Computed values

CdZnSeTe in P3m1, neutral V_{Cd} center, 36-atom cell, from the pure elements | PET-OMat-S (machine-learned potential) | E_f 2.4 eV
LiAuS in Fddd, neutral Li vacancy, 24-atom cell, from the pure elements | DFT-PBEsol (remark: doubtful: it includes the strain energy of another functional's geometry) | E_f 2.8 eV
RuNiSi2 in P4/mmm | DFT-PBEsol | lowest optical phonon frequency at Γ (imaginary shown as negative) 128.2 1/cm
zinc-blende InP in F-43m, (110) slab, 16.8 Å film | HSE06@PBE | E_vac − E_CBM 4.1 eV [measured: electron affinity = 4.4 eV ((110) face, derived from the photoelectric threshold)]
Mg3SeTe2 in I-4m2 | HSE06@PBE | theoretical largest spacing between adjacent energy levels near the Fermi level 3.004 eV | theoretical ε(lowest unoccupied) − ε(highest occupied) 3.004 eV
TlGaTe2 in I4/mcm | DFT-r2SCAN | cell parameter a 8.588 Å | c-axis lattice parameter 6.884 Å | density 6.924 g/cc | mean NN distance 2.852 Å | average nearest-neighbor distance around Ga (CN = 4) 2.656 Å [measured: a = 8.429 Å]
Pb2SeTe in Pmc2_1, (110) slab, 12.7 Å film | DFT-PBE | E_vac − E_CBM 3.8 eV
WSiGe in Cmmm, (010) slab, 11.9 Å film | RPBE (remark: doubtful: it includes the strain energy of another functional's geometry) | γ_surf 1.5 J/m^2
PtNiSi2 in Pmc2_1, neutral V_{Ni} center, 32-atom cell, from the pure elements | AM05 (remark: doubtful: it includes the strain energy of another functional's geometry) | E_f 2.0 eV
Cr3Si in Pm-3n, Ga_{Si} center, 25% Ga | DFT-r2SCAN | density of states within about 0.4 eV of the Fermi energy 0.669 states/eV per atom
GeSb2Se2Te2, neutral V_{Te} center (3-fold site) in a sheet, 28-atom cell | DFT (LDA) (remark: doubtful) | ionization energy 4.9 eV
PdSe2O5 in C2/c | rVV10 | theoretical band gap E_g 0.8 eV